DFT results

| Formula | Symmetry | Case | Theory | Remark | Calculated E_gap [eV] | experimental value |
|---|---|---|---|---|---|---|
| MoW3S8 | P-6m2 | strained +3.6% in shear between [0001] and [11-20] | GFN1-xTB (tight binding) | doubtful: it relaxed to a cell whose proportions differ from the given one's by over 8% | 0.81 | Mo0.25W0.75S2 (alloy, P63/mmc): optical gap = 1.9 eV (1 layer, reflectance contrast at room temperature) |
| NiPtCo2Ge8 | C2/m | - | LDA | - | 0.00 | - |
| MoWO6 | Fm-3m | - | r2SCAN+rVV10 | - | 0.49 | - |
| zinc-blende ZnS | F-43m | -1% biaxial strain in the (001) plane | GW (G₀W₀@PBEsol) | - | 3.34 | unstrained ZnS (zinc blende, F-43m): band gap = 3.7 eV |
| CdK2F2Cl2 | I4/mmm | - | PBE0@PBE | - | 5.65 | - |
| γ-silicon nitride | - | 4.5 GPa | RPBE | - | 3.36 | Si3N4 (γ, spinel, Fd-3m) at ambient pressure: band gap = 5.05 eV |
| Ca2Zr2Se3Te3 | Amm2 | on the lattice of Pb2Zr2Se3Te3 | r2SCAN+rVV10 | - | 0.00 | - |
| PdYKO3 | Imm2 | - | HSE06 | - | 2.58 | - |
| AlGa2ScO6 | R3 | biaxially strained by -1.5% in the (0001) plane | PBEsol | - | 4.32 | - |
| magnesium aluminate spinel | - | - | HSE06@PBE | - | 7.08 | - |
| BiSrS2F | P4/nmm | - | PBE0@PBE | doubtful: the k-points may have missed a band edge, or a crossing of bands | 1.85 | optical gap = 1.07 eV (at an unstated temperature, by optical absorption, on a powder) |
| CuAu-ordered GaInP2 | P-4m2 | - | GW (G₀W₀@LDA) | - | 1.51 | In0.5Ga0.5P (alloy): band gap = 1.99 eV (13 K, direct) |
| yttrium tantalate | I-4m2 | - | WC | - | 2.54 | YTaO4 (phase not stated): optical gap = 5.2 eV (luminescence excitation spectrum) |
| ZrLaBr2 | - | sheet, +2.4% equibiaxial in-plane strain | LDA | - | 0.00 | - |
| Al6AuPtLa2 | Cm | 2 GPa | PBE | - | 0.00 | - |
| HfSiN2O | Cm | - | PBE | - | 3.19 | - |
| sillimanite (Al2SiO5) | - | - | mBJ | - | 7.27 | band gap = 9.1 eV (single crystal, XPS valence edge plus core-level electron energy loss onset) |
| monoclinic selenium | P2_1/c | (001) plane strained biaxially by -1.5%, remaining dimensions unchanged | r2SCAN+D3(BJ) | - | 1.44 | unstrained Se (β, P21/c): band gap = 1.74 eV |
| ZnSnO2 | P4mm | 1.5 GPa | PBE+D3(BJ) | - | 0.00 | - |
| HfCuNaN2 | P-4m2 | - | GW (G₀W₀@LDA) | - | 1.04 | - |
| TaSi7C8 | P3m1 | - | r2SCAN | - | 0.00 | - |
| Ge6SSe2Te3 | C2 | - | optB88-vdW | - | 0.21 | - |
| HZO | P2_1/c | - | PBE0@PBE | - | 6.46 | - |
| strontium zirconate | Pm-3m | in the unit cell of SrTiO3 | r2SCAN0 | - | 6.46 | - |